Calculated properties

According to PBEsol, Cu3Au-type TaIr₃ (under 2 GPa pressure) has a lowest optical phonon at the zone centre (negative if imaginary) of 133.6 cm⁻¹.
According to PBEsol+SOC, LiNi in R3̄m (in the MgNi lattice) (remark: doubtful: the average over energy may be far from the value at the Fermi level itself, and can even change the other way) has a density of states within about 0.2 eV of the Fermi level of 1.118 states/eV per atom.
According to HSE06, SrBiAsO6 in P312 (+1.2% biaxial strain in the (0001) plane) (remark: without LO-TO splitting) has a highest zone-center phonon of 675 cm⁻¹.
At the r2SCAN level, ZrZn₂Ge in I4/mmm shows a density of 7.089 g/cm³, a mean distance to the nearest neighbour of 2.681 Å, a lattice constant a of 3.792 Å, a lattice constant c of 9.600 Å and a mean distance from the Zn site to its 12 nearest neighbours of 2.933 Å.
According to PBEsol, Hf₃NbC₄ in Pm3̄m (in the Hf₃ZrC₄ lattice) has a density of states within about 0.2 eV of the Fermi level of 0.208 states/eV per atom.
At the r2SCAN level, SrBiBS₄ in C2/m shows a volume of 23.8 Å³ per atom.
According to LDA, Hf₂N₂Se in P6₃/mmc has a formation energy of -1.93 eV per atom.
At the optB88-vdW level, BaLaAu₂Zn₂ in P3̄m1 shows a volume of 25.8 Å³ per atom.
According to PET-OMAD-S+D3(BJ) (machine-learned potential), wurtz-stannite Ag₂CdSiS₄ (biaxial ε_∥ = +0.8%, (010) plane) has an energy relative to the unstrained cell of 0.496 meV/atom and a mean in-plane stress, positive in tension of 0.510 GPa.
At the PET-OMat-S (machine-learned potential) level, Hf₄AuC₂P in P6̄m2 shows a volume of 15.9 Å³ per atom.
According to PBEsol, Cu₃In₂AlO₆ in C2/m has an electron effective mass of 0.54 electron masses.
According to BLYP, CsIn₅Bi₂ in P3m1 (in the CsNa₅Bi₂ lattice) has a density of states within about 0.2 eV of the Fermi level of 0.630 states/eV per atom.
At the r2SCAN level, FrTl₂NbS₄ in I4̄2m (-0.8% uniaxial deformation along [110]) shows a volume of 32.6 Å³ per atom.
At the SevenNet-0 (machine-learned potential) level, Sr₂AlO₄ in I4/mmm shows an elastic constant C44 of 47.66 GPa, a Poisson's ratio (Hill average) of 0.328, a longitudinal speed of sound in a polycrystal of 6.147 km/s, a transverse speed of sound in a polycrystal of 3.111 km/s and an elastic Debye temperature of 438.6 K.
According to PBEsol, Lu6In2O in Fm-3m has a bulk modulus of 73 GPa.
According to LDA, CoB (cobalt monoboride) in Pnma has a volume of 7.3 Å³ per atom. In experiments on CoB (Pnma), the volume is 7.86 Å³/atom (diffraction).
According to HSE06, ScSbNi₂O₆ in R3 (remark: not the ground state; without LO-TO splitting) has a highest zone-center phonon of 727 cm⁻¹. In the lab, it shows a highest zone-centre phonon of 723 cm⁻¹ (polycrystal, unpolarised Raman).
According to PET-OMAD-S (machine-learned potential), L12 TiRh₃ has a lowest optical phonon at the zone centre (negative if imaginary) of 168.8 cm⁻¹.
According to PBEsol, HfZr2C2 in R-3m has a volume of 15.0 Å³ per atom.
At the PET-MAD-S 1.6 (machine-learned potential) level, HfV₃C₂N₂ in Pmmm shows a lowest optical phonon at the zone centre (negative if imaginary) of -98.35 cm⁻¹.
At the LDA level, Na₂HgTe in Fm3̄m shows a calculated smallest direct gap of 0.495 eV.
According to PET-OMat-S (machine-learned potential), Cd5HgSTe5 in P3m1 has a bulk modulus of 36 GPa.
At the PBEsol level, BaZrO3 in P63/mmc shows a density of 6.051 g/cm³, a mean distance to the nearest neighbour of 2.220 Å, a lattice constant a of 5.973 Å, a lattice constant c of 14.74 Å and a mean distance from the Zr site to its 6 nearest neighbours of 2.091 Å. Experiment gives BaZrO3 (cubic, Pm-3m) a density of 6.26 g/cm³ (theoretical density).
According to HSE06, TiNiRu₅ in P4/mmm has a volume of 14.0 Å³ per atom.
According to r²SCAN+rVV10, Mo3Cr in Immm (+1% biaxial strain in the (001) plane) has a density of states within about 0.2 eV of the Fermi level of 0.620 states/eV per atom and a mean Fermi velocity of 6.339 10⁵ m/s.
At the PBEsol level, Al2B3N5 in R3m shows a lowest optical phonon at the zone centre (negative if imaginary) of 136.9 cm⁻¹, a mean lattice thermal conductivity at 300 K of 82.55 W/(m K), a lattice thermal conductivity across the c axis at 300 K of 102.1 W/(m K) and a mean lattice thermal conductivity at 300 K with a single isotope of each element of 85.95 W/(m K).
According to r²SCAN+D3(BJ), BSe (boron monoselenide) in R3̄m (under 1 GPa pressure) has a lowest optical phonon at the zone centre (negative if imaginary) of 133.7 cm⁻¹.
At the r²SCAN+D3(BJ) level, As4S3O in P1 (-1.5% biaxial strain in the (001) plane) shows a lattice constant a of 5.417 Å, a lattice constant b of 5.437 Å, a lattice constant c of 6.636 Å, a density of 3.906 g/cm³, a mean distance to the nearest neighbour of 2.100 Å and a shortest distance from S to its first shell of neighbours of 2.239 Å.
According to r2SCAN, Al5AsSb4 in R3m (at 2 GPa) (remark: without LO-TO splitting) has a highest zone-center phonon of 373 cm⁻¹.
At the HISS level, InGa₃AsSb₃ in P3m1 (in the InGa₃PSb₃ lattice) shows a density of states within about 0.2 eV of the Fermi level of 0.022 states/eV per atom.
At the PBEsol level, TaCu in P4/mmm shows a resistivity from phonons at 300 K (in the basal plane) of 10.90 μΩ cm, a resistivity from phonons at 300 K (along c) of 25.65 μΩ cm, an electron-phonon coupling constant λ of 0.621 and an electrons' mean free path at 300 K of 5.298 nm.
According to r²SCAN+D3(BJ)-ATM, AgZnAsSe₄ in I4̄ (remark: doubtful) has a mean electronic relative permittivity of 9.541 and a long-wavelength refractive index (mean over directions) of 3.089.